Relaxed structures from a DFT study of Cu on Hf's site in HfSiO4 (I41/amd)

They can include metastable forms and reference structures, such as a clean host or a free molecule. Learned potentials proposed many of the starting structures, and made any amorphous part.

A periodic cell (CuHf15O64Si16, charge +1, net moment 2 μB), relaxed in DD-RSH-CAM with forces of up to 0.17 eV/Å left:
96
Lattice="6.5812 -6.5812 5.9708 6.5812 6.5812 5.9708 -6.5812 -6.5812 5.9708" pbc="T T T"
O -1.19 -1.664 2.659
O 1.22 -1.643 2.687
Si -0.001 -1.652 3.743
Hf 3.291 1.626 3.745
O 3.357 -2.837 4.159
O 3.339 -0.445 4.177
O -0.023 -2.837 4.847
O -0.028 -0.462 4.834
Hf -0.007 -4.938 5.227
Si 3.398 -1.649 5.255
O 2.08 -4.885 5.633
O 4.488 -4.932 5.626
O 2.099 1.629 5.647
O 4.512 1.628 5.64
O -4.5 -4.904 5.656
O -2.092 -4.904 5.656
O 2.148 -1.656 6.307
O 4.579 -1.626 6.358
Si -3.297 -4.909 6.735
Si 3.291 -4.911 6.704
Hf 0.117 -1.658 6.706
Si 3.309 1.632 6.721
Hf 6.618 4.956 6.748
O 0.035 -6.133 7.125
O 6.585 -6.093 7.148
O 6.557 -3.631 7.145
Cu 6.394 -1.659 7.147
O 6.51 0.371 7.116
O 6.593 2.813 7.129
O -0.023 -3.72 7.161
O -3.288 -6.128 7.806
O 3.295 -6.125 7.758
O -3.314 -3.718 7.836
O 3.304 -3.712 7.794
O 3.3 0.43 7.8
O 3.323 2.842 7.786
Hf -3.266 -8.216 8.229
Hf 3.319 -8.223 8.156
Si 0.014 -4.946 8.22
Si 6.584 -4.861 8.203
Hf 3.302 -1.632 8.235
Si 6.561 1.584 8.198
O 1.238 -8.332 8.521
O 1.23 -1.653 8.622
O -1.161 -1.648 8.596
O 7.793 -1.647 8.577
O -1.168 -8.11 8.651
O 5.385 -1.652 8.739
O -1.165 -5.018 9.331
O 1.219 -4.909 9.291
O 5.388 -4.897 9.297
O 7.783 -4.918 9.296
O 5.371 1.631 9.297
O 7.767 1.625 9.282
Si 0.071 -8.414 9.612
Hf 3.305 -4.897 9.684
Si 0.03 -1.651 9.706
Si 6.658 -1.65 9.747
Hf 3.274 1.647 9.708
Hf 9.871 1.663 9.699
O 3.271 -6.978 10.011
O 3.146 -9.407 10.084
O 3.302 -2.833 10.135
O 3.301 -0.431 10.138
O 9.899 -0.441 10.149
O 9.928 -2.852 10.155
O -0.083 -9.631 10.551
O 0.536 -7.186 10.718
O 0.016 -2.859 10.781
O 6.652 -2.853 10.804
O 0.02 -0.468 10.796
O 6.645 -0.441 10.793
Si 3.02 -8.145 11.053
Hf -0.013 -11.523 11.195
Hf 0.024 -4.885 11.228
Hf 6.581 -4.944 11.205
Si 3.309 -1.633 11.215
Si 9.917 -1.644 11.222
O 1.401 -7.847 11.644
O 4.494 -4.963 11.622
O 2.091 -4.938 11.622
O 3.944 -8.216 12.329
O 2.106 -1.64 12.294
O 4.519 -1.639 12.284
O 8.702 -1.643 12.261
O 11.121 -1.642 12.283
Si 3.292 -4.946 12.704
Hf 6.605 -1.646 12.684
O 6.592 -6.181 13.084
O 6.551 -3.761 13.119
O 3.23 -6.148 13.788
O 3.311 -3.728 13.773
Si 6.572 -4.987 14.179
Hf 3.361 -8.217 14.32
O 5.351 -5.066 15.223
O 7.793 -5.02 15.232

A periodic cell (CuHf15O64Si16, net moment 3 μB), relaxed in DD-RSH-CAM with forces of up to 0.16 eV/Å left:
96
Lattice="6.5812 -6.5812 5.9708 6.5812 6.5812 5.9708 -6.5812 -6.5812 5.9708" pbc="T T T"
O -1.211 -1.646 2.668
O 1.198 -1.646 2.659
Si -0.002 -1.646 3.736
Hf 3.288 1.642 3.733
O 3.313 -2.848 4.139
O 3.313 -0.444 4.14
O 0.005 -2.847 4.814
O 0.005 -0.445 4.814
Hf 0.002 -4.928 5.227
Si 3.353 -1.646 5.222
O -4.489 -4.943 5.643
O -2.08 -4.928 5.643
O 2.084 -4.936 5.644
O 4.49 -4.948 5.639
O 2.084 1.643 5.644
O 4.49 1.656 5.639
Cu 6.542 -1.65 6.267
O 2.139 -1.646 6.294
O 4.581 -1.647 6.274
Si -3.287 -4.934 6.717
Si 3.291 -4.939 6.72
Hf 0.041 -1.647 6.712
Si 3.291 1.646 6.72
Hf 6.578 4.935 6.726
O -0.001 -6.136 7.147
O 6.578 -6.12 7.145
O 0.003 -3.723 7.142
O 6.593 -3.689 7.089
O 6.594 0.398 7.091
O 6.579 2.828 7.146
O -3.293 -6.138 7.793
O 3.292 -6.146 7.796
O -3.275 -3.728 7.792
O 3.292 -3.734 7.793
O 3.292 0.442 7.793
O 3.292 2.854 7.796
Hf -3.308 -8.227 8.2
Hf 3.295 -8.227 8.215
Si 0.002 -4.93 8.22
Si 6.58 -4.868 8.189
Hf 3.349 -1.647 8.196
Si 6.58 1.577 8.189
O -1.213 -8.228 8.591
O 1.204 -8.227 8.591
O -1.175 -1.646 8.621
O 1.224 -1.646 8.617
O 5.327 -1.646 8.72
O 7.876 -1.65 8.887
O -1.205 -4.934 9.292
O 1.204 -4.941 9.296
O 5.381 -4.908 9.284
O 7.782 -4.9 9.281
O 5.382 1.617 9.285
O 7.782 1.608 9.282
Si -0.004 -8.227 9.634
Hf 3.291 -4.932 9.703
Si 0.034 -1.647 9.706
Hf 3.291 1.64 9.704
Hf 9.869 1.648 9.705
Si 6.454 -1.646 9.783
O 3.242 -9.429 10.135
O 3.242 -7.026 10.136
O 3.266 -2.854 10.128
O 9.876 -2.844 10.109
O 3.267 -0.438 10.128
O 9.879 -0.447 10.11
O -0.004 -9.424 10.719
O -0.004 -7.033 10.721
O 6.559 -2.855 10.826
O 0.013 -2.849 10.785
O 0.013 -0.444 10.785
O 6.558 -0.437 10.826
Hf 0.003 -11.523 11.23
Si 3.202 -8.227 11.222
Hf 0.003 -4.933 11.231
Hf 6.583 -4.945 11.196
Si 3.274 -1.646 11.195
Si 9.88 -1.645 11.195
O 2.093 -4.931 11.613
O 4.501 -4.946 11.614
O 1.994 -8.228 12.32
O 4.45 -8.227 12.272
O 2.075 -1.646 12.279
O 4.485 -1.646 12.263
O 8.671 -1.645 12.261
O 11.084 -1.646 12.269
Si 3.294 -4.94 12.688
Hf 6.579 -1.646 12.688
O 6.584 -6.15 13.111
O 6.581 -3.737 13.118
O 3.305 -6.146 13.763
O 3.289 -3.736 13.764
Hf 3.38 -8.228 14.156
Si 6.583 -4.944 14.19
O 5.376 -4.94 15.262
O 7.786 -4.933 15.266

A periodic cell (CuHf15O64Si16, charge -1, net moment 2 μB), relaxed in DD-RSH-CAM with forces of up to 0.22 eV/Å left:
96
Lattice="6.5812 -6.5812 5.9708 6.5812 6.5812 5.9708 -6.5812 -6.5812 5.9708" pbc="T T T"
O -1.203 -1.646 2.672
O 1.204 -1.646 2.671
Si 0 -1.646 3.748
Hf 3.289 1.651 3.734
O 3.322 -2.852 4.146
O 3.322 -0.441 4.147
O 0 -2.853 4.817
O 0 -0.439 4.817
Hf 0.001 -4.95 5.219
Si 3.355 -1.646 5.233
O -4.49 -4.941 5.644
O -2.084 -4.933 5.645
O 2.084 -4.933 5.645
O 4.49 -4.941 5.644
O 2.084 1.64 5.645
O 4.49 1.648 5.644
Cu 6.581 -1.65 6.281
O 2.136 -1.646 6.296
O 4.581 -1.647 6.29
Si -3.29 -4.935 6.721
Si 3.29 -4.935 6.721
Hf 0.001 -1.645 6.733
Si 3.29 1.642 6.721
Hf 6.582 4.936 6.734
O 0 -6.141 7.141
O 6.582 -6.125 7.148
O 0 -3.732 7.141
O 6.582 -3.708 7.075
O 6.582 0.418 7.076
O 6.582 2.834 7.149
O -3.29 -6.144 7.791
O 3.291 -6.144 7.791
O -3.284 -3.737 7.799
O 3.285 -3.737 7.799
O 3.286 0.444 7.799
O 3.292 2.851 7.791
Hf -3.301 -8.228 8.214
Hf 3.301 -8.227 8.212
Si 0 -4.936 8.216
Si 6.582 -4.868 8.188
Hf 3.366 -1.647 8.217
Si 6.582 1.578 8.189
O -1.209 -8.227 8.591
O 1.21 -8.227 8.592
O -1.204 -1.647 8.622
O 1.205 -1.647 8.623
O 5.286 -1.646 8.791
O 7.877 -1.646 8.792
O -1.204 -4.946 9.291
O 1.204 -4.946 9.291
O 5.38 -4.906 9.28
O 7.783 -4.906 9.28
O 5.379 1.615 9.281
O 7.784 1.615 9.28
Si 0 -8.227 9.635
Hf 3.292 -4.93 9.704
Si 0 -1.647 9.698
Si 6.581 -1.646 9.696
Hf 3.291 1.638 9.704
Hf 9.872 1.638 9.705
O 3.261 -9.432 10.117
O 3.26 -7.023 10.117
O 3.242 -2.864 10.144
O 9.922 -2.864 10.144
O 3.242 -0.428 10.144
O 9.922 -0.428 10.144
O 0 -9.425 10.721
O 0 -7.031 10.723
O 0 -2.849 10.789
O 6.581 -2.848 10.809
O 0 -0.444 10.789
O 6.581 -0.444 10.809
Hf 0 -11.519 11.23
Si 3.227 -8.228 11.204
Hf 0.001 -4.938 11.232
Hf 6.582 -4.923 11.189
Si 3.271 -1.646 11.197
Si 9.893 -1.646 11.196
O 2.092 -4.933 11.615
O 4.498 -4.941 11.615
O 2.001 -8.229 12.261
O 4.446 -8.228 12.268
O 2.076 -1.646 12.289
O 4.479 -1.646 12.266
O 8.683 -1.646 12.265
O 11.088 -1.646 12.289
Hf 6.582 -1.647 12.647
Si 3.292 -4.939 12.691
O 6.581 -6.142 13.111
O 6.581 -3.733 13.112
O 3.296 -6.137 13.77
O 3.291 -3.73 13.761
Hf 3.215 -8.227 14.189
Si 6.582 -4.938 14.186
O 5.378 -4.928 15.261
O 7.785 -4.928 15.262

A periodic cell (CuHf15O64Si16, charge -2, net moment 1 μB), relaxed in DD-RSH-CAM:
96
Lattice="6.5812 -6.5812 5.9708 6.5812 6.5812 5.9708 -6.5812 -6.5812 5.9708" pbc="T T T"
O -1.211 -1.646 2.668
O 1.211 -1.647 2.669
Si 0 -1.646 3.734
Hf 3.296 1.65 3.73
O 3.315 -2.849 4.151
O 3.314 -0.443 4.151
O 0 -2.856 4.802
O 0 -0.437 4.802
Hf -0.001 -4.947 5.22
Si 3.333 -1.646 5.246
O -4.487 -4.941 5.637
O -2.083 -4.934 5.647
O 2.084 -4.934 5.646
O 4.488 -4.941 5.636
O 2.084 1.641 5.645
O 4.488 1.648 5.636
O 2.087 -1.646 6.282
O 4.509 -1.646 6.335
Si -3.292 -4.936 6.718
Si 3.292 -4.936 6.717
Hf -0.001 -1.646 6.724
Cu 6.582 -1.646 6.654
Si 3.292 1.644 6.717
Hf 6.583 4.935 6.711
O 0.001 -6.131 7.144
O 0.001 -3.73 7.123
O 6.581 -3.74 7.092
O 6.581 0.447 7.092
O 6.581 -6.155 7.157
O 6.581 2.862 7.157
O -3.293 -6.145 7.788
O 3.293 -6.145 7.788
O -3.29 -3.74 7.797
O 3.291 -3.74 7.797
O 3.291 0.448 7.797
O 3.294 2.852 7.788
Hf -3.282 -8.228 8.211
Hf 3.282 -8.228 8.214
Si 0 -4.923 8.213
Si 6.582 -4.906 8.189
Hf 3.358 -1.646 8.198
Si 6.582 1.613 8.189
O -1.207 -8.228 8.578
O 1.207 -8.228 8.577
O -1.206 -1.646 8.619
O 1.207 -1.646 8.619
O 5.296 -1.646 8.799
O 7.868 -1.647 8.799
O -1.218 -4.902 9.266
O 1.219 -4.902 9.266
O 5.379 -4.92 9.284
O 7.784 -4.919 9.285
O 5.378 1.627 9.284
O 7.784 1.627 9.285
Si 0 -8.228 9.673
Hf 3.286 -4.931 9.704
Si 0 -1.646 9.701
Si 6.582 -1.646 9.723
Hf 3.286 1.639 9.704
Hf 9.877 1.639 9.701
O 3.267 -9.431 10.122
O 3.267 -7.024 10.121
O 3.252 -2.865 10.139
O 9.912 -2.865 10.139
O 3.252 -0.427 10.139
O 9.912 -0.428 10.139
O 0 -9.507 10.612
O 0 -6.948 10.612
O 0 -2.852 10.783
O 6.582 -2.853 10.824
O 0 -0.441 10.783
O 6.582 -0.439 10.824
Hf 0.001 -11.459 11.21
Si 3.249 -8.227 11.216
Hf 0.001 -4.996 11.21
Hf 6.581 -4.927 11.192
Si 3.276 -1.646 11.19
Si 9.887 -1.646 11.191
O 2.094 -4.933 11.608
O 4.498 -4.94 11.617
O 2.072 -8.227 12.305
O 4.495 -8.227 12.252
O 2.083 -1.646 12.283
O 4.485 -1.646 12.258
O 8.678 -1.646 12.259
O 11.079 -1.646 12.284
Si 3.289 -4.938 12.688
Hf 6.581 -1.646 12.684
O 6.582 -6.144 13.093
O 6.582 -3.742 13.115
O 3.291 -6.134 13.767
O 3.288 -3.728 13.759
Hf 3.224 -8.227 14.167
Si 6.581 -4.95 14.184
O 5.363 -4.972 15.237
O 7.8 -4.972 15.237

A periodic cell (CuHf15O64Si16, charge -3), relaxed in DD-RSH-CAM:
96
Lattice="6.5812 -6.5812 5.9708 6.5812 6.5812 5.9708 -6.5812 -6.5812 5.9708" pbc="T T T"
O -1.216 -1.647 2.674
O 1.216 -1.647 2.673
Si 0 -1.646 3.731
Hf 3.298 1.652 3.731
O 3.287 -2.85 4.138
O 3.287 -0.442 4.138
O 0 -2.862 4.788
O 0 -0.431 4.788
Hf 0.001 -4.942 5.224
Si 3.271 -1.646 5.231
O -4.482 -4.941 5.632
O 4.482 -4.941 5.632
O 4.483 1.648 5.632
O -2.082 -4.931 5.652
O 2.083 -4.931 5.652
O 2.083 1.638 5.652
O 2.01 -1.646 6.24
O 4.394 -1.646 6.343
Si -3.294 -4.934 6.716
Si 3.294 -4.934 6.717
Hf 0.002 -1.646 6.734
Cu 6.582 -1.642 6.715
Si 3.294 1.641 6.716
Hf 6.582 4.936 6.699
O 0 -6.135 7.147
O 6.582 -3.833 7.089
O 0 -3.736 7.121
O 6.582 0.541 7.089
O 6.582 -6.218 7.192
O 6.582 2.926 7.192
O -3.296 -6.145 7.781
O 3.297 -6.146 7.782
O -3.286 -3.745 7.801
O 3.287 -3.745 7.801
O 3.287 0.453 7.801
O 3.297 2.853 7.781
Hf -3.286 -8.228 8.21
Hf 3.285 -8.227 8.208
Si 6.581 -4.957 8.201
Si 0 -4.926 8.216
Hf 3.369 -1.646 8.175
Si 6.582 1.665 8.201
O -1.209 -8.227 8.579
O 1.209 -8.228 8.58
O -1.21 -1.647 8.625
O 1.21 -1.647 8.626
O 5.265 -1.646 8.848
O 7.899 -1.646 8.848
O -1.225 -4.892 9.255
O 1.225 -4.892 9.255
O 5.378 -4.941 9.295
O 7.785 -4.941 9.295
O 5.378 1.649 9.295
O 7.785 1.649 9.295
Si 0 -8.228 9.685
Hf 3.283 -4.929 9.701
Si 0 -1.646 9.702
Si 6.582 -1.646 9.718
Hf 3.283 1.636 9.702
Hf 9.881 1.637 9.702
O 3.296 -9.431 10.108
O 3.296 -7.024 10.108
O 3.247 -2.872 10.149
O 9.917 -2.872 10.149
O 3.247 -0.42 10.149
O 9.917 -0.421 10.148
O 0 -9.544 10.556
O 0 -6.91 10.555
O 0 -2.857 10.778
O 6.581 -2.855 10.824
O 0 -0.436 10.778
O 6.581 -0.438 10.824
Hf 0 -11.44 11.228
Si 3.312 -8.228 11.203
Hf 0.001 -5.015 11.228
Hf 6.582 -4.931 11.195
Si 3.279 -1.646 11.187
Si 9.883 -1.646 11.186
O 2.1 -4.933 11.603
O 4.499 -4.943 11.623
O 4.573 -8.228 12.212
O 2.188 -8.228 12.314
O 2.091 -1.646 12.283
O 4.488 -1.646 12.256
O 8.675 -1.646 12.256
O 11.072 -1.646 12.282
Si 3.288 -4.94 12.687
Hf 6.582 -1.647 12.687
O 6.582 -6.137 13.092
O 6.582 -3.74 13.118
O 3.295 -6.129 13.772
O 3.285 -3.729 13.752
Hf 3.212 -8.228 14.147
Si 6.582 -4.948 14.188
O 5.356 -4.981 15.226
O 7.807 -4.981 15.226

A periodic cell (CuHf15O64Si16, net moment 3 μB), relaxed in DD-RSH-CAM:
96
Lattice="6.5812 -6.5812 5.9708 6.5812 6.5812 5.9708 -6.5812 -6.5812 5.9708" pbc="T T T"
O -1.202 -1.638 2.649
O 1.201 -1.638 2.65
Si -0.001 -1.648 3.728
Hf 3.288 1.645 3.732
O 3.319 -2.846 4.152
O 3.328 -0.444 4.153
O -0.001 -2.856 4.795
O -0.001 -0.447 4.804
Hf -0.001 -4.93 5.218
Si 3.359 -1.646 5.246
O -4.493 -4.936 5.642
O -2.082 -4.935 5.639
O 2.08 -4.934 5.639
O 4.491 -4.937 5.642
O 2.088 1.643 5.641
O 4.498 1.66 5.642
O 2.107 -1.648 6.29
O 4.537 -1.635 6.346
Si -3.289 -4.936 6.715
Si 3.287 -4.936 6.715
Hf -0.001 -1.648 6.707
Si 3.293 1.649 6.717
Hf 6.58 4.975 6.722
O 0 -6.138 7.144
O 6.581 -6.086 7.141
O -0.001 -3.726 7.134
O 6.58 0.35 7.09
O 6.581 2.806 7.133
O 6.579 -3.647 7.157
Cu 6.576 -1.683 7.164
O -3.291 -6.143 7.792
O 3.29 -6.143 7.791
O -3.279 -3.738 7.795
O 3.278 -3.737 7.795
O 3.284 0.447 7.791
O 3.298 2.855 7.791
Hf -3.3 -8.227 8.21
Hf 3.298 -8.227 8.209
Si 0 -4.929 8.21
Si 6.58 -4.872 8.213
Hf 3.285 -1.643 8.176
Si 6.58 1.56 8.183
O 1.208 -8.25 8.579
O -1.21 -8.249 8.579
O -1.204 -1.635 8.618
O 1.201 -1.635 8.619
O 5.385 -1.649 8.685
O 7.774 -1.649 8.683
O -1.198 -4.93 9.295
O 1.198 -4.926 9.294
O 5.377 -4.913 9.294
O 7.784 -4.913 9.294
O 5.38 1.598 9.271
O 7.781 1.598 9.271
Si -0.001 -8.348 9.62
Hf 3.292 -4.936 9.702
Si -0.001 -1.613 9.698
Hf 3.286 1.645 9.7
Hf 9.875 1.645 9.701
Si 6.581 -1.649 9.772
O 3.262 -9.427 10.122
O 3.252 -7.025 10.123
O 3.286 -2.85 10.113
O 9.874 -2.85 10.113
O 3.292 -0.441 10.11
O 9.868 -0.441 10.11
O -0.007 -6.937 10.527
O 0 -9.475 10.684
O 6.581 -2.858 10.815
O -0.001 -2.821 10.783
O -0.001 -0.423 10.787
O 6.581 -0.44 10.813
Hf -0.001 -11.464 11.206
Si 3.222 -8.227 11.216
Hf 6.58 -4.951 11.203
Hf -0.001 -4.855 11.222
Si 3.282 -1.644 11.185
Si 9.879 -1.644 11.185
O 2.081 -4.922 11.613
O 4.491 -4.938 11.612
O 2.043 -8.215 12.315
O 4.473 -8.229 12.261
O 2.077 -1.641 12.265
O 4.488 -1.644 12.259
O 8.673 -1.645 12.258
O 11.084 -1.641 12.265
Si 3.287 -4.932 12.688
Hf 6.581 -1.648 12.685
O 6.58 -6.151 13.095
O 6.58 -3.744 13.113
O 3.296 -6.134 13.762
O 3.281 -3.726 13.762
Hf 3.292 -8.224 14.146
Si 6.581 -4.954 14.182
O 5.37 -4.958 15.247
O 7.791 -4.958 15.247
